Simulation summary

| compound | symmetry | case | functional | remark | result | expt. |
|---|---|---|---|---|---|---|
| ordered In0.25Ga0.75P0.75Sb0.25 | #156 | - | LDA | without LO-TO splitting | highest Γ-point phonon frequency 373 cm⁻¹ | - |
| ordered BeHg0.5Zn0.5Se2 | #8 | under +3.6% shear between [100] and [010] | r2SCAN | - | calculated direct band gap 1.544 eV | - |
| scandium indium sulfide ScInS2 | #166 | - | optB88-vdW | - | bulk elastic modulus 53 GPa | - |
| yttrium vanadate (YVO4) | #141 | - | r2SCAN+D3(BJ)-ATM | - | average volume per atom 13.2 Å3/atom | volume = 13.28 Å³/atom (diffraction) |
| Al5N2P2Sb | #160 | [11-20] axis strained uniaxially by +1.5% | HSE12s | doubtful | average DOS within approximately ±0.2 eV of the Fermi level 0.143 states/eV per atom | - |
| ordered Mg0.5Zn0.5Se | #115 | - | mBEEF | - | calculated direct band gap 2.661 eV | - |
| ZnMn3S2Te2 | #6 | under +1.2% shear between [001] and [010] | r2SCAN | - | calculated bandgap 1.37 eV | - |
| lanthanum lutetium niobium oxide LaLuNb2O8 | #8 | - | HISS | - | calculated direct band gap 5.305 eV | - |
| niobium dioxide fluoride (NbO2F) | #74 | - | HSE06+BSE | - | exciton binding energy (lowest direct state) 0.445 eV; excitation energy of the lowest-lying bright excitonic state 3.022 eV; BSE refractive index at 589 nm 2.359 | - |
| strontium potassium thallium oxide Sr2KTl3O4 | #8 | - | HSE06+D3(BJ) | doubtful | directionally averaged hole effective mass (harmonic mean) 0.865 m_0 | - |
| scandium orthoniobate (ScNbO4) | #36 | (001) in-plane biaxial strain of +2.4% | HSEsol | - | calculated bandgap 4.26 eV | ScNbO4 (P2/c): optical gap = 4.8 eV (from a fit with excitons, not a Tauc plot, at room temperature, by diffuse reflectance, on a powder) |
| RbCO3 | R-3c | - | PBEsol | - | average volume per atom 20.0 Å3/atom | RbCO3 (P21/c): volume = 15.37 Å³/atom (diffraction) |
| AlHf2C MAX phase | #194 | - | HSE06 | - | softest optical mode frequency at q = 0 (negative if unstable) 54.31 cm⁻¹ | - |
| cadmium beryllium sulfide CdBe6S7 | #160 | - | HSE06 | - | calculated direct band gap 2.803 eV | - |
| caesium hexafluoroosmate(V) (CsOsF6) | #166 | constrained to the FrOsF6 lattice | HSE06 | doubtful: two programs disagree under PBEsol | mean bond length between the Cs site and its 12 nearest neighbours 3.366 Å | - |
| trirutile nickel tantalate | - | - | optB88-vdW | doubtful: it includes the strain energy of another functional's geometry | enthalpy of formation -2.66 eV per atom | - |
| ordered LaZn2Al0.5Ga1.5 | #21 | - | PBEsol | - | bulk elastic modulus 81 GPa | - |
| SnCdCu2STe3 | #8 | - | rev-vdW-DF2 | - | average DOS within approximately ±0.4 eV of the Fermi level 0.137 states/eV per atom | - |
| chromium nitride Cr3N2 | #166 | [1-100] axis strained uniaxially by -2.4% | PBEsol | - | softest optical mode frequency at q = 0 (negative if unstable) 180.0 cm⁻¹ | - |
| ordered ZnSe0.5S0.5 | #8 | - | PBEsol | - | low-frequency dielectric constant 9.5 | - |
| barium cadmium tungsten oxide Ba2CdWO6 | #87 | at 2 gigapascals | HSE06 | - | calculated direct band gap 4.889 eV | - |
| barium difluoride (BaF2) | #194 | - | HSE06 | - | calculated bandgap 7.99 eV | BaF2 (Fm-3m): band gap = 10.5 eV |
| thallium lithium iridium chloride Tl2LiIrCl6 | #87 | - | SG4 | - | conduction-band effective mass 0.78 m_0 | - |
| Mo2WS5Te | #8 | - | HSE06+D3(BJ) | - | enthalpy of formation -0.91 eV per atom | - |
| ordered Cs0.5Li0.5CuBr2 | #23 | [100] axis strained uniaxially by +0.5% | r2SCAN | - | lattice parameter a 6.708 Å; unit-cell parameter b 8.446 Å; unit cell dimension c 9.135 Å; mass per unit volume 3.764 g/cm3; average nearest-neighbor distance 2.479 Å; minimum first-shell coordination distance d_min of Li 2.556 Å | - |
| PdTl2Cl3Br | #38 | [001] axis strained uniaxially by -1.6% | DSH+SOC | - | calculated direct band gap 3.893 eV | - |
| ordered AlSb0.75As0.25 | #215 | - | PBEsol | - | H_V (empirical estimate) 4.687 GPa; polycrystalline longitudinal elastic wave velocity v_l 4.887 km s⁻¹; aggregate shear-wave velocity V_S 2.739 km s⁻¹; θ_D from the mean sound velocity 300.7 K | - |
| SrCu2Te2 | I4/mmm | +2.4% uniaxial strain along [100], other dimensions held | BLYP | without LO-TO splitting | highest Γ-point phonon frequency 121 cm⁻¹ | - |
| ordered Ga0.2Al0.8As0.2Sb0.8 | #160 | (0001) in-plane biaxial strain of -1.5% | HISS | - | average volume per atom 27.1 Å3/atom | - |
| ordered PtTe0.25S0.75 | #6 | - | rVV10 | - | average DOS within approximately ±0.2 eV of the Fermi level 0.536 states/eV per atom; polycrystalline shear modulus in the Voigt-Reuss-Hill approximation 14.96 GPa; Young's modulus (Voigt–Reuss–Hill average) 40.21 GPa; VRH Poisson's ratio 0.344 | - |
| ordered ZnS0.5Te0.5 | #156 | (11-20) in-plane biaxial strain of -1.2% | Stillinger-Weber (force field) | - | softest optical mode frequency at q = 0 (negative if unstable) 35.89 cm⁻¹ | - |
| magnesium metasilicate (MgSiO3) | #72 | - | HSE06 | without LO-TO splitting | highest Γ-point phonon frequency 1126 cm⁻¹ | MgSiO3 (R-3): highest zone-centre phonon = 802 cm⁻¹ (powder, 293 K, Raman spectroscopy) |